Computed values

With PBEsol+D3(BJ), we obtain for antifluorite sodium selenide an E_f of -1.1 eV atom⁻¹. Experiment gives Na2Se (Fm-3m) a formation enthalpy of -342 kJ/mol (298 K, thermochemical tables).
Calculations on hexagonal TaNbC2 (P-6m2, no. 187) with PBEsol yield an average DOS within approximately ±0.4 eV of the Fermi level of 0.417 states/eV per atom.
With r2SCAN, we obtain for rhombohedral Bi2AlRuO6 (R3, no. 146) (2 + 2 superlattice) an E_f of -1.7 eV atom⁻¹.
Calculations on an isolated sheet of BiSbSeTe2 (two layers, turned 180°, Te over Sb) with PBEsol+D3 (remark: doubtful) yield an electron affinity χ of 4.6 eV.
With vdW-DF-cx, we obtain for trigonal TaNbC (P3m1, no. 156) (remark: doubtful: it includes the strain energy of another functional's geometry) an E_f of -0.6 eV atom⁻¹.
Calculations on monoclinic PdNiSe4 (P2/m, no. 10) with LDA yield an average DOS within approximately ±0.4 eV of the Fermi level of 0.442 states/eV per atom.
Calculations on L12 Fe3Pt with WC yield a net magnetic moment μ of 2.0 μ_B/atom. Experiment gives it a saturation moment per atom of 2.2 μB (Cu3Au (L1_2) type, ordered, extrapolated to 0 K, magnetization).
With rSCAN, we obtain for monoclinic Sn2Ge2SSeTe2 (Pm, no. 6) (2 + 2 superlattice) (remark: doubtful: it includes the strain energy of another functional's geometry) an E_f of -0.2 eV atom⁻¹.